V2SI2 [Fddd] by DFT (r2SCAN) => maximum local magnetic moment 2.33 Bohr magnetons, μ_0M 0.00 T, magnetic energy difference ΔE = E_other − E_FM (lowest-energy other order) -58 meV per magnetic atom
K2AgPdCl6 [Fm-3m] by r2SCAN+rVV10 => volumetric mass density 3.42 g/cc, energy above the convex hull of competing phases 8 meV per atom, cohesive energy 3.10 eV/atom, N(E_F) 0.20 per eV per atom
K2PdI6 [I4/mmm] by hybrid DFT (HSE06) => calculated energy band gap 0.60 eV
Ba2Bi3 [Pmmm, #47] by DFT (PBE) => atomic volume 40.8 A^3/atom; vs experiment: Ba2Bi3 (Immm): volume 38.43 Å³/atom (293 K, diffraction)
Ba3Cr2O8 [C2], transition: Curie by r2SCAN fit to orders, mean field => mean-field Curie temperature from energy mapping 35 K
TlCuFe2Se4 [P4_122, #91] by r2SCAN+rVV10 => volumetric mass density 5.71 g/cc, cohesive energy 3.77 eV/atom
EuSO4 [I-42m, #121] by DFT (r2SCAN) => maximum local magnetic moment 6.81 Bohr magnetons, μ_0M 0.96 T, magnetic energy difference ΔE = E_other − E_FM (lowest-energy other order) 0.7 meV per magnetic atom
GeH2Br2 [P21] by rev-vdW-DF2 => atomic volume 22.1 A^3/atom